With r2SCAN+D4, we obtain for Sb₄H₃Cl₉ (Pm, No. 6) a density of 3.20 g/cm³ and an energy above competing phases of 76 meV/atom.
Calculations on pyrochroite Mn(OH)2 (P-3m1) with HSE yield a calculated band gap of 3.3 eV.
Calculations on the radium barium cobalt oxide Ra₃BaCo₄O₁₂ (Cm, No. 8) with r2SCAN+U (remark: the crystal is unstable) yield an energy to give off O2 of -2.24 eV per molecule.
With r2SCAN+rVV10, we obtain for Sn₅Sb₂Te₈ (R-3m, No. 166) a magnetic moment of 0.0 μB per atom.
Calculations on CoCrGe2O6(OH)2 (P1) with r²SCAN yield a density of 5.59 g/cm³, an energy above competing phases of 48 meV/atom and a cohesive energy of 4.74 eV/atom.
With r²SCAN, we obtain for BePO₃F (P1, No. 1) a calculated band gap of 7.2 eV.
Calculations on the La-Rh-Au compound La₃RhAu₅ (Amm2, No. 38) with r²SCAN yield a bulk modulus of 79 GPa.
Calculations on ordered Hf₀.₅Ti₀.₅H₃ (Pmna, No. 53) with r²SCAN yield a formation energy of -0.3 eV per atom.
Calculations on GdRe4Si2 (P42/mnm) with r²SCAN yield a formation energy of -0.5 eV per atom.
Calculations on the barium nickel antimonide BaNiSb (P-6m2, No. 187) with r2SCAN+rVV10 (remark: the magnetic order is undecided) yield a magnetic moment of 0.1 μB per atom.
With r²SCAN, we obtain for the calcium lead molybdenum oxide Ca₂PbMoO₆ (Cmcm, No. 63) a density of 4.48 g/cm³, an energy above competing phases of 70 meV/atom and a cohesive energy of 5.44 eV/atom.
Calculations on rosiaite (PbSb₂O₆) with r²SCAN yield a volume of 15 Å³ per atom. Measurements on PbSb2O6 (P-31m) find a volume of 14.54 Å³/atom (diffraction).